Simulation summary

W$_3$Te in No. 223 by r²SCAN → volume 17.0 Å³ per atom
VAgGa$_2$ in No. 123 by HSE06 → formation energy -0.14 eV per atom
indium oxide in No. 194, at 6 gigapascals by LC-ωPBE+SOC → volume 12.7 Å³ per atom [experiment: In2O3 (R-3c) at ambient pressure: volume 12.61 Å³/atom (diffraction)]
silicon carbide in No. 44, at 8 gigapascals by GFN1-xTB (tight binding) (remark: without LO-TO splitting) → highest zone-center phonon frequency 882 cm⁻¹ [experiment: SiC (3C (zinc blende), F-43m) at ambient pressure: highest zone-centre phonon 797.5 cm⁻¹ (292 K, FTIR reflectance)]
RbGeH$_2$ in No. 5 by BEEF-vdW → mean electron effective mass 0.42 electron masses
SrTeF6 in C2/m by WC → computed smallest direct gap 4.431 eV
CdSbO$_2$F in No. 11, biaxially strained by -0.5% in the (100) plane by SevenNet-l3i5+D3(BJ) (machine-learned potential) → energy relative to the unstrained cell 0.313 meV/atom, mean in-plane stress, positive in tension -0.646 GPa
Ga2BP3 in P3m1 by PBEsol (remark: doubtful) → mean electronic relative permittivity 10.72, mean lattice thermal conductivity at 300 K 31.28 W/(m K), lattice thermal conductivity across the c axis at 300 K 30.76 W/(m K), lattice thermal conductivity along the c axis at 300 K 32.32 W/(m K), mean lattice thermal conductivity at 300 K with a single isotope of each element 32.88 W/(m K), long-wavelength refractive index (mean over directions) 3.274
In$_2$AlN$_2$Sb in No. 156 by PBEsol → volume 18.2 Å³ per atom
MgTiNiCu in No. 216 by SCAN → formation energy -0.24 eV per atom
MgZn$_2$N$_2$ in No. 164, (0001) biaxial strain, ε$_∥$ = +2%, ε$_⊥$ = 0 by PBEsol+D3 → energy relative to the unstrained cell 9.889 meV/atom, mean in-plane stress, positive in tension 6.984 GPa
Sr$_2$CuSn$_3$ in No. 8 by HSE06 → elastic Debye temperature 174.9 K
Sc$_4$SnN$_2$Se in No. 187 by MACE-MPA-0 (machine-learned potential) → shear modulus (Hill average) 75.60 GPa, Young's modulus (Hill average) 185.0 GPa, elastic constant C11 216.2 GPa, elastic constant C12 73.50 GPa, elastic constant C13 55.96 GPa, elastic constant C33 203.5 GPa
CsRb$_2$LuI$_6$ in No. 146 by PBEsol → formation energy -1.62 eV per atom
CuAl$_2$PS$_2$ in No. 119 by HSE06 → computed band gap 2.30 eV
ordered LaCuGe$_{0.5}$Sn$_{0.5}$ in No. 187 by HSE06 → density of states within about 0.2 eV of the Fermi level 0.196 states/eV per atom
YCuS$_2$ in No. 10 by GW (G₀W₀@r2SCAN) → computed smallest direct gap 2.228 eV
TaTiMoRh in P4mm by r²SCAN → resistivity at 300 K 19.5 μΩ cm
Ca$_4$PTe$_2$Cl in No. 139 by PET-OMAD-S (machine-learned potential) → bulk modulus 37 GPa
MoN2 in P63/mmc, -2.4% uniaxial strain along [11-20] by r²SCAN → mean transverse strain 0.523 %
KNa$_2$TlCl$_4$ in No. 10 by PBEsol → elastic Debye temperature 200.8 K
LiNbOsSn in No. 216 by N12 → elastic constant C44 115.7 GPa, Poisson's ratio (Hill average) 0.287, longitudinal speed of sound in a polycrystal 5.275 km/s, transverse speed of sound in a polycrystal 2.882 km/s, elastic Debye temperature 384.2 K
stannite Cu$_2$CdSiTe$_4$ in No. 121, biaxially strained by +1% in the (001) plane by HSE06 → volume 28.5 Å³ per atom
Mo$_2$CoB$_2$ in No. 71 by HSE06 → density of states within about 0.2 eV of the Fermi level 0.415 states/eV per atom